Simulation summary

With GGA-PBE, we obtain for a sheet of PbO (+1% uniaxial strain along a shortest lattice vector) a strain energy Es of -0.009 meV atom⁻¹ and a uniaxial stress (tension positive) of -0.011 N/m.
With vdW-DF-C09, we obtain for wurtzite InSb [P63mc] (started as wurtzite) an atomic volume of 35.3 A^3/atom. As measured, InSb (F-43m) has a volume of 34.12 Å³/atom (diffraction).
With GGA-PBEsol, we obtain for an isolated sheet of MgPbO₂ (+2% in-plane biaxial strain) (remark: doubtful) a CBM depth below vacuum of 2.56 eV.
Calculations on BaNiV₂O₇ [Pmmn, No. 59] with PBE+U yield a theoretical gap between occupied and unoccupied bands at the sampled k-points (may overestimate the band gap, reported as 0 below 0.1 eV) of 0.00 eV.
Calculations on MoVS3Se [P3m1] (-2.4% biaxial strain in the (0001) plane) with PBE+D3(BJ) yield an atomic volume of 16.7 A^3/atom.
Calculations on CoPt₂Ni₃Si₆ [P4mm, No. 99] (+0.5% (001) biaxial strain) with GGA-PBEsol yield a lattice constant a of 3.244 Å, a cell length c of 14.23 Å, a volumetric mass density of 8.798 g/cc, an average nearest-neighbor distance of 2.325 Å, a shortest Si–X distance (X in the first shell) of 2.232 Å and a distance from Si to its farthest first-shell neighbor of 2.822 Å.
Calculations on Al4Sb3P [P-43m] (on the lattice of Ga4Sb3P) with GGA-PBEsol yield a theoretical bandgap energy of 0.82 eV.
With GGA-PBEsol, we obtain for LiAlPCl [P6₃mc, No. 186] an atomic volume of 22.5 A^3/atom.
With GGA-PBEsol, we obtain for YGa2Al3N6 [Cm] an atomic volume of 11.9 A^3/atom.
Calculations on ordered Si₀.₅Ge₀.₅C [P-6m2, No. 187] (-0.75% (10-10) biaxial strain) with HSE (remark: doubtful: it includes the strain energy of another functional's geometry) yield a strain energy Es of 0.843 meV atom⁻¹.
Calculations on ordered Sn₀.₅Ge₀.₂₅Si₀.₂₅ [Pmm2, No. 25] (-2% (001) biaxial strain) with GFN1-xTB (tight binding) yield an atomic volume of 27.2 A^3/atom.
Calculations on rock-salt ScP [Fm-3m] (at 8 GPa) with GGA-PBEsol yield an atomic volume of 16.9 A^3/atom. Measurements on ScP (Fm-3m) at ambient pressure find a volume of 18.74 Å³/atom (diffraction).